Computed values

- PdAu<sub>3</sub> [I4/mmm, No. 139]: r²SCAN energy of formation -0.1 eV/atom; vs measured: PdAu3 (alloy, Fm-3m): formation enthalpy -32 kJ/mol, or -0.082 eV/atom (298 K, direct reaction calorimetry)
- γ′-Ni<sub>3</sub>Al [Pm-3m, No. 221]: r²SCAN energy of formation -0.4 eV/atom; vs measured: formation enthalpy -153 kJ/mol (298 K, Knudsen effusion mass spectrometry)